Calculated properties

HSE06 gives a slab cut parallel to the (010) plane of Pd1 Ti1 (thickness ≈ 11 Å, indices referred to the ordered cell) a workfunction of 4.0 eV.
PET-OMAD-S (machine-learned potential) gives Cu8 Hg1 Mg1 P4 in C2/m a ΘD (elastic) of 263.6 K.
HSE06 gives Al2 Sr1 Te4 in P4/nbm an a-axis length of 8.349 angstrom, a unit cell dimension c of 6.715 angstrom, a theoretical density of 4.626 g/cm^3, a mean distance to the closest neighbouring atom of 2.754 angstrom and a minimum interatomic distance of 2.625 angstrom.
HSE06 predicts that Cd(Lu) in zircon lutetium orthovanadate (1 of 8 replaced) (remark: doubtful: it includes the strain energy of another functional's geometry) has an energy of substitution of 10.1 eV.
r²SCAN predicts that Pd(W) in BaWO4 (barium tungstate) in C2/c (1 of 4 replaced) has an energy of substitution of 12.2 eV.
r²SCAN+SOC gives Sn(Ga) (q = 0) in Au3 Ga1 In1 Sn1 in P21/m (supercell of 24 atoms) a DOS near EF (about ±0.4 eV) of 0.329 states/eV per atom.
DD-RSH-CAM gives Mg(Li) in As1 F6 H2 Li1 O1 in Imma (1 of 4 replaced) a computed occupied-unoccupied gap of 5.574 eV, a total spin moment ms of the cell of 1 μB and a largest atomic spin magnetic moment of 0.271 μB.
PBEsol+DMFT predicts that V(K) (q = 0) (site 1 of 2) in Fe1 K3 O9 Ta2 in P-3m1 (supercell of 30 atoms) has a largest long-lived d-shell local moment in the paramagnetic state of 2.767 μB and an instantaneous d-shell moment (maximum over sites) of 3.051 μB.
r²SCAN gives Cu(Sn) (site 1 of 2) in Cd1 Sn3 Te4 in P4/mmm (1 of 12 replaced) a DOS near EF (about ±0.4 eV) of 0.254 states/eV per atom.
r²SCAN predicts that Sb(Hg) (site 4 of 4) in Hg7 S1 Te6 in I-4m2 (1 of 14 replaced) has an a-axis length of 4.610 angstrom, a unit cell dimension c of 45.91 angstrom, an average nearest-neighbor distance at the 4-coordinate dopant site of 3.006 angstrom and a change in cell volume per atom of 2.379 %.
r²SCAN gives the (10-11) surface of Ni4 Zn1 in R-3m (6.5 Å thick) a net spin moment of 0.5 μB/atom.
HSE06 gives a neutral N interstitial in Y3Sc5N8 in Cm (32-atom cell) a computed occupied-unoccupied gap of 0.000 eV.
r²SCAN predicts that Ir(Fe) in L10 NiFe in P4/mmm (1 of 16 replaced) has a DOS near EF (about ±0.4 eV) of 0.611 states/eV per atom, a spin polarization ratio near the Fermi energy of -51.90 %, a total spin moment ms of the cell of 54.86 μB and a largest atomic spin magnetic moment of 3.010 μB.
r²SCAN+D3(BJ) predicts that Hf5 Se6 Te4 in Cm has a volume of 28 Å³/atom.
r²SCAN predicts that the (101) surface of Au5Ag4Ge in P4/mmm (8.6 Å film) has a workfunction of 4.5 eV.
r²SCAN+SOC predicts that IrGaGe2 in Cmcm has a DOS near EF (about ±0.2 eV) of 0.198 states/eV per atom.
optB88-vdW gives Mo2 Se8 Ti1 W1 in Pmm2 a DOS near EF (about ±0.4 eV) of 0.368 states/eV per atom.
SCAN0 predicts that Sn (tin) in P43212 (remark: doubtful) has a computed band gap Eg of 1.0 eV. Experimentally, Sn (α, Fd-3m) has a band gap of 0.0 eV (0 K).
HSE06 predicts that the (11-20) surface of Ba1 Bi1 H1 Mg1 in P3m1 (7.2 Å thick) has a surface energy σ of 0.6 J/m^2.
PBEsol gives Fe3Co3Ni in I4mm a DOS near EF (about ±0.4 eV) of 1.034 states/eV per atom, a spin polarization ratio near the Fermi energy of -58.36 % and a largest atomic spin magnetic moment of 2.675 μB.
PBEsol predicts that the (11-20) surface of GeS (germanium monosulfide) in R3m (7.5 Å thick) has an EA of 4.0 eV. In the lab, GeS (Pnma) shows an electron affinity of 4.11 eV (photoemission ionisation energy minus band gap).
PET-OMat-S (machine-learned potential) gives the (010) surface of Pb4SnS4Se in Cm (8.4 Å film) a surface energy σ of 0.2 J/m^2.
PBEsol predicts that Au3 Cu9 Pd2 in I4/mmm has a DOS near EF (about ±0.4 eV) of 0.315 states/eV per atom and a mixing energy relative to PdAu6 and PdCu6 in the P4/mmm structure of -36.89 meV per atom.
r²SCAN+rVV10 gives a neutral Ca vacancy in CaFeOSe in Pnma (32-atom cell) a total spin moment ms of the cell of 0.000 μB and a largest atomic spin magnetic moment of 3.527 μB.
PBEsol gives La2S3 (lanthanum sulfide) in C2/m a volume of 31 Å³/atom. Experiment gives La2S3 (Pnma) a volume of 25.78 Å³/atom (diffraction).
PBEsol predicts that Au(i) (q = 0) in Au2 K3 P2 Rb1 in Pm (32-atom supercell, elemental reference states) (remark: doubtful) has a formation enthalpy of 1.4 eV.
PBEsol predicts that C2 Cu1 Rb1 in P4/mmm has a formation energy per atom of 0.4 eV per atom.
HSE06 gives the (010) surface of ZrCuGaSe3 in Cmcm (13.4 Å film) an EA of 3.9 eV.
r²SCAN predicts that Fe substituting for Si in cubic CaSiO3 perovskite in Pm-3m (1 in 8) has an energy of substitution of 5.1 eV.
HSE06 predicts that C3 Ga1 Ge8 Sn6 in Cm (small pair separation) has a DOS near EF (about ±0.4 eV) of 0.096 states/eV per atom.
r²SCAN+rVV10 gives Bi(Te) in chalcopyrite silver indium telluride (1 of 16 replaced) a total spin moment ms of the cell of 1 μB and a largest atomic spin magnetic moment of 0.302 μB.
PBEsol gives the (311) surface of NbIr3 in Pm-3m (5.9 Å film) a surface energy σ of 3.6 J/m^2.